Computed values

compound & space group & case & experiment & theory & remark & result \\
\hline
RuPt$_2$Ni$_2$Ga$_5$ & P4mm, no. 99 & - & - & TM & - & average DOS within approximately ±0.2 eV of the Fermi level 0.410 states/eV per atom \\
In$_3$Al$_2$PSb$_4$ & C2, no. 5 & biaxially strained by -1.5% in the (001) plane & - & HSE06 & - & electron effective mass m* 0.08 mₑ \\
rhodium & - & - & band gap 0 eV (a metal, no gap) & HSE06 & - & theoretical energy band gap 0.0 eV \\
C$_{28}$H$_{12}$F$_4$N$_4$O$_2$S$_2$ & P$\bar{1}$, no. 2 & at 1 GPa & - & SCAN0 & - & theoretical energy band gap 1.5 eV \\
Ru$_4$FeAl$_3$ & P4/mmm, no. 123 & uniaxial strain ε = -0.75% along [001] & - & r2SCAN & - & average DOS within approximately ±0.4 eV of the Fermi level 0.624 states/eV per atom; maximum site-projected spin moment 2.815 Bohr magnetons; energy relative to the unstrained structure 0.801 meV per atom; σ (uniaxial, tension positive) -2.108 GPa \\
BeHgZn3S5 & Imm2 & - & - & PBEsol & - & atomic volume 19 Å^3/atom \\
HfSn$_3$S$_6$Te$_2$ & P3m1, no. 156 & - & - & LDA & doubtful: it includes the strain energy of another functional's geometry & ΔE$_f$ -0.7 eV/atom \\
ordered AlSe$_{0.5}$S$_{0.5}$ & - & 2D sheet & - & PBEsol & - & E$_{vac}$ − E$_{CBM}$ 4.0 eV \\